Simulation summary

GGA-PBE gives nickel in Im-3m a N(E) within ~0.2 eV of EF of 1.661 states/eV per atom, a ⟨vF⟩ of 2.668 10⁵ m/s, a DOS spin polarization near EF of -64.67 % and a maximum local spin moment of 0.541 Bohr magnetons. In experiments on Ni (Fm-3m), the ordered moment is 0.6 μB (for Ni, reduced to saturation at 0 K). BLYP predicts that Nb2ZrRe in P2/m has a N(E) within ~0.2 eV of EF of 0.956 states/eV per atom and a ⟨vF⟩ of 4.529 10⁵ m/s. GGA-PBEsol gives Mo3Ru3Co in R3m a N(E) within ~0.2 eV of EF of 1.153 states/eV per atom, a DOS spin polarization near EF of -11.74 % and a maximum local spin moment of 0.795 Bohr magnetons. revTPSS predicts that Al2Cu in P-3m1 (+1.5% biaxial strain in the (11-20) plane) has a N(E) within ~0.2 eV of EF of 0.245 states/eV per atom and a ⟨vF⟩ of 10.15 10⁵ m/s. WC predicts that AgCu2In in F-43m (at 4 GPa) has a N(E) within ~0.2 eV of EF of 0.258 states/eV per atom and a ⟨vF⟩ of 13.14 10⁵ m/s. GGA-PBEsol predicts that TiNbN2 in P-6m2 has a N(E) within ~0.2 eV of EF of 0.465 states/eV per atom and a ⟨vF⟩ of 3.665 10⁵ m/s. GGA-PBEsol predicts that ordered PtNiSi0.5Ge1.5 in Pm (+3.38% shear strain between [001] and [010]) has a N(E) within ~0.2 eV of EF of 0.348 states/eV per atom, an E(ε) − E(0) of 3.144 meV per atom and a σ_shear of 2.127 GPa. GGA-PBE predicts that Ni4AuCuSn2 in R-3m has a N(E) within ~0.2 eV of EF of 0.490 states/eV per atom. r2SCAN meta-GGA gives CoPtSi2 in Pmc21 (+2.25% shear strain between [100] and [010]) a N(E) within ~0.2 eV of EF of 0.196 states/eV per atom, an E(ε) − E(0) of 2.746 meV per atom and a σ_shear of 2.952 GPa. r2SCAN+rVV10 gives ScB3N4 in P-6m2 a N(E) within ~0.2 eV of EF of 0.244 states/eV per atom. GGA-PBEsol predicts that L10 TiGa in P4/mmm (+1.2% uniaxial strain along [001]) has a N(E) within ~0.2 eV of EF of 0.705 states/eV per atom, a ⟨vF⟩ of 4.196 10⁵ m/s, an E(ε) − E(0) of 0.807 meV per atom and a uniaxial stress (+ tensile, − compressive) of 1.608 GPa. rev-vdW-DF2 predicts that TiVGe4 in F222 (+1.6% uniaxial strain along [100]) has a N(E) within ~0.2 eV of EF of 0.472 states/eV per atom. WC gives PtAs2O6 in P-31m a N(E) within ~0.2 eV of EF of 0.341 states/eV per atom. GGA-PBEsol predicts that AlCo2 in Fd-3m has a N(E) within ~0.2 eV of EF of 1.303 states/eV per atom, a DOS spin polarization near EF of -50.36 % and a maximum local spin moment of 1.175 Bohr magnetons. GGA-PBE gives RuPd2NiSi4 in Pm a N(E) within ~0.2 eV of EF of 0.290 states/eV per atom. MS2 gives BaBSiH in P3m1 a N(E) within ~0.2 eV of EF of 0.065 states/eV per atom. WC gives NiCuSn in P3m1 a N(E) within ~0.2 eV of EF of 0.559 states/eV per atom. GGA-PBEsol predicts that Fe6PtCo in P4/mmm (+3% biaxial strain in the (110) plane) has a N(E) within ~0.2 eV of EF of 0.680 states/eV per atom, a DOS spin polarization near EF of -45.73 %, a maximum local spin moment of 2.700 Bohr magnetons and a mean in-plane normal stress in the tension-positive convention of 7.359 GPa. RPBE gives hexagonal close-packed palladium a N(E) within ~0.2 eV of EF of 2.505 states/eV per atom and a ⟨vF⟩ of 2.177 10⁵ m/s. GGA-PBEsol gives ordered TaGa0.5Al0.5 in Pmmm (-2.25% biaxial strain in the (001) plane) a N(E) within ~0.2 eV of EF of 0.397 states/eV per atom, a ⟨vF⟩ of 5.705 10⁵ m/s, an E(ε) − E(0) of 21.11 meV per atom and a mean in-plane normal stress in the tension-positive convention of -9.279 GPa. DFT-LDA predicts that Au3Ag3Sn2 in P4mm (at 10 GPa) has a N(E) within ~0.2 eV of EF of 0.283 states/eV per atom. LAK predicts that Ni3Si2 in P-6m2 has a N(E) within ~0.2 eV of EF of 0.437 states/eV per atom. GGA-PBEsol predicts that K2TeBrF6 in Fm-3m has a N(E) within ~0.2 eV of EF of 0.382 states/eV per atom. DFT-LDA predicts that MnPtNi2 in Pmm2 (+2% biaxial strain in the (001) plane) has a N(E) within ~0.2 eV of EF of 1.140 states/eV per atom, a ⟨vF⟩ of 2.326 10⁵ m/s, a DOS spin polarization near EF of -13.38 % and a maximum local spin moment of 3.347 Bohr magnetons.